α-SnS, pressurized to 1.5 GPa by r2SCAN50 => calculated min. direct gap 3.343 eV; vs lab value: SnS (alpha-SnS, orthorhombic Pnma) at ambient pressure: smallest direct gap = 1.39 eV (single crystal, 27 K, spectroscopic ellipsometry)
HfTi2Zn (#123) by rev-vdW-DF2 => average volume per atom 17.6 Å³ per atom